First-principles data

Crystal & Space group & Case & experiment & Theory & Result \\
\hline
monoclinic Ba4PtPd & C2/m, #12 & - & - & PET-OMat-S (machine-learned potential) & softest optical mode frequency at q = 0 (negative if unstable) 34.97 cm-1 \\
tetragonal K2GeI6 & I4/m, #87 & - & - & PBEsol+D3 & softest optical mode frequency at q = 0 (negative if unstable) 26.81 cm-1 \\
cubic KZnF3 & - & +2.4% equibiaxial strain in (110), other strain components zero & unstrained KZnF3 (Pm-3m): electronic permittivity 2.17 (single crystal, infrared reflectivity at room temperature), refractive index 1.53 (at 589 nm) & PBEsol & softest optical mode frequency at q = 0 (negative if unstable) 96.04 cm-1; average high-frequency dielectric constant 2.393; n_avg (long-wavelength limit, mean over directions) 1.547 \\
monoclinic YIrIn & C2/m, #12 & - & - & PBEsol & softest optical mode frequency at q = 0 (negative if unstable) 67.90 cm-1 \\